Computed values

Q: What does DFT-r2SCAN give for Pd$_4$HgSr$_2$Sb$_3$ in P$\bar{4}$m2, #115?
A: The V/N is 23.3 A^3/atom.

Task: estimate the rVV10 result for BiAs$_3$S$_6$ in P2$_1$/m, #11.
Answer: V/N 23.5 A^3/atom

Task: estimate the DFT-PBEsol result for Al$_5$Co$_4$Ru in P4/mmm, #123.
Answer: V/N 11.7 A^3/atom

Q: What does rev-vdW-DF2 give for BiSb$_3$SeTe$_5$ in Cm, #8?
A: The V/N is 32.3 A^3/atom.

Q: What does PET-OMAD-S (machine-learned potential) give for Pd4Au3Sn in I4/mmm?
A: The V/N is 16.0 A^3/atom.

Task: estimate the WC result for A15 RhNb$_3$.
Answer: V/N 16.7 A^3/atom
Experimentally, RhNb3 (Pm-3n) has a volume of 16.73 Å³/atom (diffraction).

Task: estimate the SevenNet-l3i5 (machine-learned potential) result for Zr$_2$Sc$_3$N$_4$ in R$\bar{3}$m, #166.
Answer: V/N 13.5 A^3/atom

Task: estimate the DFT-PBEsol result for Ir$_3$MoTa$_2$ in Pmc2$_1$, #26.
Answer: V/N 15.3 A^3/atom

Q: What does DFT-r2SCAN give for LiNbO3-type SnZnO$_3$?
A: The V/N is 11.2 A^3/atom.

Task: estimate the MACE-MPA-0 (machine-learned potential) result for Co$_3$Si in Pm$\bar{3}$m, #221.
Answer: V/N 10.5 A^3/atom

Q: What does DFT-r2SCAN give for LiPF6 in Fm-3m?
A: The V/N is 11.9 A^3/atom.

Task: estimate the DFT-r2SCAN result for Bi$_2$Sb$_2$Te$_3$ in R$\bar{3}$m, #166.
Answer: V/N 34.4 A^3/atom

Q: What does DFT-r2SCAN give for Sn$_4$MgTe$_5$ in I4/m, #87?
A: The V/N is 31.3 A^3/atom.

Task: estimate the DFT-r2SCAN result for InTi$_4$GeN$_2$ in P$\bar{6}$m2, #187.
Answer: V/N 13.5 A^3/atom

Task: estimate the PET-MAD-S 1.6 (machine-learned potential) result for ordered Cd$_{0.25}$Hg$_{0.75}$Te in I$\bar{4}$2m, #121.
Answer: V/N 35.5 A^3/atom

Q: What does DFT-r2SCAN give for Ir$_2$B$_3$ in P6$_3$/mmc, #194?
A: The V/N is 10.2 A^3/atom.

Q: What does r2SCAN+rVV10 give for InAu$_2$Zr$_2$ in P4$_2$/mnm, #136?
A: The V/N is 20.1 A^3/atom.

Task: estimate the DFT-r2SCAN result for HfTi2PtAu2Al3 in Amm2.
Answer: V/N 16.9 A^3/atom

Task: estimate the DFT-PBEsol result for CuAgBa$_2$O$_4$ in P4/mmm, #123.
Answer: V/N 15.5 A^3/atom

Task: estimate the SevenNet-0 (machine-learned potential) result for AgBi3O4Br2 in Amm2.
Answer: V/N 20.1 A^3/atom

Q: What does DFT-PBEsol give for Ga$_2$Co$_5$Mn in I4/mmm, #139?
A: The V/N is 11.2 A^3/atom.

Task: estimate the EAM (force field) result for Al$_2$CoFe$_4$ in R$\bar{3}$m, #166.
Answer: V/N 12.5 A^3/atom

Q: What does SevenNet-l3i5 (machine-learned potential) give for GaAl7Sb8 in Pmm2?
A: The V/N is 30.2 A^3/atom.

Q: What does DFT-r2SCAN give for K2NiF4-type AgCs$_2$F$_4$ in I4/mmm, #139?
A: The V/N is 20.7 A^3/atom.
As measured, AgCs2F4 (I4/mmm) has a volume of 21.27 Å³/atom (diffraction).